Computed values

| crystal | space group | case | functional | result | measured |
|---|---|---|---|---|---|
| C15 TaCr2 | - | substitutional iridium impurity at the chromium site (IrCr), 1 in 16 | DFT (PBEsol) | electronic density of states near the Fermi level (within about 0.4 eV) 1.132 states/eV per atom | - |
| scrutinyite-type SnO2 | - | substitutional gold impurity at the tin site (AuSn), 25% Au | hybrid DFT (HSE06) | theoretical largest energy gap near the Fermi level 1.225 eV; theoretical energy gap between occupied and unoccupied states 1.225 eV; total spin moment per cell 1 μB; maximum local spin moment 0.409 μB | SnO2 (Pbcn): band gap 3.74 eV (film, optical transmission) |
| intermetallic VWMoRu(110) surface | No. 216 | 10.8 Å film | DFT (LDA) | work function Φ 5.0 eV | - |
| platinum silver bismuth oxide (PtAgBi2O6) | No. 146 | neutral interstitial boron (B(i)), 30-atom cell | MGGAC | electronic density of states near the Fermi level (within about 0.4 eV) 0.008 states/eV per atom | - |